DFT results

- MgO6V2 [C2/m, #12]: PET-MAD-S 1.6 (machine-learned potential) atomic volume 13.2 A^3/atom; vs expt.: volume 11.28 Å³/atom (diffraction)
- Hf4PbC2Se [P-6m2]: DFT (PBEsol) atomic volume 16.5 A^3/atom